SrSiO3 in Pm-3m, under biaxial strain of -0.5% in the (001) plane
functional: r²SCAN0
calculated direct gap Eg,dir: 7.088 eV
E_strain: 0.686 meV/atom
half-trace of the in-plane stress tensor (compression negative): -2.006 GPa

CoNi6Sb in P4/mmm
functional: PET-OMat-S (machine-learned potential)
single-crystal elastic constant C44: 87.09 GPa
Poisson's ratio from the Hill-averaged bulk and shear moduli: 0.330
longitudinal sound velocity vl (polycrystalline): 5.371 km s⁻¹
transverse acoustic velocity vT in polycrystalline form: 2.707 km s⁻¹
Debye temperature derived from elastic moduli: 396.0 K

Y3RhAgPdGa3 in P-6, +0.75% uniaxial strain parallel to [11-20]
functional: r²SCAN+D3(BJ)
near-Fermi-level density of states (DOS, window half-width ≈ 0.2 eV): 0.739 states/eV per atom
E_strain: 0.257 meV/atom
uniaxial stress σ (positive in tension): 0.520 GPa

In3Al3As4P2 in Cm
functional: evGW@r²SCAN
calculated bandgap: 1.87 eV

L10 CoPt in P4/mmm, spins parallel
functional: SOGGA
average volume per atom: 12.8 Å³/atom
experiment: CoPt (P4/mmm): volume 13.34 Å³/atom (diffraction)

HfPd7 in Fm-3m, at 3 GPa
functional: r²SCAN
cell length a: 7.858 Å
theoretical density: 12.64 g/cm3
nearest-neighbor distance averaged over all atoms: 2.778 Å
minimum distance from Hf to its nearest neighbors: 2.778 Å
longest Hf–X distance (X = first-shell neighbor): 2.778 Å
relative volume variation: -1.513 %

V3NbFe2 in P4/mmm
functional: r²SCAN
remark: doubtful
near-Fermi-level density of states (DOS, window half-width ≈ 0.2 eV): 0.766 states/eV per atom
spin polarization near the Fermi level: 22.34 %
G_Hill: 67.44 GPa
aggregate Young's modulus Y (VRH): 171.7 GPa
single-crystal elastic constant C11: 221.8 GPa
single-crystal elastic constant C12: 97.13 GPa

Mg2BeZn2Te5 in I-4m2, -0.8% uniaxial strain parallel to [110]
functional: GGA-PBEsol
average volume per atom: 28.6 Å³/atom

C16H28CuN2O2 in C2/c
functional: rVV10
remark: doubtful: the cell isn't fully relaxed
harmonic mean of the directional hole effective masses: 5.303 m_0
maximum local spin moment: 0.537 μB

C18H16N2O4 in P-1, under biaxial strain of -3% in the (100) plane
functional: HSE06+D3
calculated bandgap: 3.54 eV

TiMnCrO6 in P312, shear strain of +2.4% between the [0001] and [1-100] directions
functional: HSE
remark: not the ground state
calculated bandgap: 1.78 eV

In4Ga3P5Bi2 in R3m
functional: optPBE-vdW
remark: doubtful: it includes the strain energy of another functional's geometry
ΔEf: 0.01 eV atom⁻¹